Calculated properties

Compound, Space group, Case, Functional, ΔE_f [eV per atom], experiment
Zr3Mg2, "P-3m1, no. 164", -, BEEF-vdW, 0.04, -
Nb2Ba5O10, "C2221, no. 20", -, r2SCAN, -3.10, -
VNa3O4, "Fmm2, no. 42", spin-restricted, r²SCAN+U, -2.24, VNa3O4 (phase not stated): formation enthalpy = -420 kcal/mol (298 K)
TiRh3Te6, "C2/m, no. 12", -, r²SCAN+rVV10, -0.55, -
In2Pd, "Fm-3m, no. 225", -, r2SCAN, -0.48, -
Al4HoNaC4, "P-3m1, no. 164", -, r2SCAN, -0.30, -
SnPtAc, "I41md, no. 109", -, r²SCAN+rVV10, -1.07, -
GaRhSr, "I4/mmm, no. 139", -, r²SCAN+rVV10, -0.58, -
ZrTlF5, "P21/c, no. 14", -, r2SCAN, -3.49, -
NiSe2, "P-1, no. 2", -, r²SCAN+rVV10, -0.26, "NiSe2 (Pa-3): formation enthalpy = -109 kJ/mol, or -0.376 eV per atom (give or take 0.044, at 298 K)"
NpTe2, "P4/nmm, no. 129", -, r2SCAN, -1.26, -
SrTaSbO6, P312, -, r2SCAN, -2.63, -
Mg2Pt, I4/mcm, -, r2SCAN, -0.75, "formation enthalpy = -196 kJ/mol (at 298 K, by solution calorimetry)"
InSr2O3Cl, "P4/nmm, no. 129", -, r²SCAN+rVV10, -2.64, -
Bi2NF3, "C2, no. 5", spin-restricted, r²SCAN+rVV10, -1.54, -
marcasite-type RuSb2, Pnnm, -, PBE, -0.23, "formation enthalpy = -50.4 kJ/mol (give or take 0.016, by direct synthesis calorimetry)"
Ga2MgY2, "P4/mbm, no. 127", -, r2SCAN, -0.64, -
Rh2CdS4, "Fd-3m, no. 227", -, r²SCAN+rVV10, -0.68, -
Ga2PtIrBa2, "P21/m, no. 11", -, r²SCAN+rVV10, -0.64, -
WBa3O6, "Fm-3m, no. 225", -, r2SCAN, -2.83, -
Al3MgC3, "P63/mmc, no. 194", -, r2SCAN, -0.06, -
Al8Cu4Th, "I4/mmm, no. 139", -, r2SCAN, -0.30, -
MgNiGa5, P4/mmm, -, r2SCAN, -0.15, -
Ga4Rh4Nd, "P4/nmm, no. 129", -, r2SCAN, -0.83, -
LiBC3, "Pmm2, no. 25", -, r²SCAN+rVV10, -0.01, -
MgSm2SiO6, "R-3, no. 148", -, r2SCAN, -3.43, -
AgRbH2, "I-42d, no. 122", -, r2SCAN, -0.11, -
TiV2B6, P6/mmm, -, r2SCAN, -0.88, -
Ga2Ir6B, "Fm-3m, no. 225", -, r2SCAN, -0.18, -
ordered MgSe0.5S0.5, "P4/mmm, no. 123", -, r²SCAN+rVV10, -1.56, -
Be3BaKP3, "P4/nmm, no. 129", -, r²SCAN+rVV10, -0.73, -
HgRu2Ba2As2, "I4/mmm, no. 139", -, r²SCAN+rVV10, -0.78, -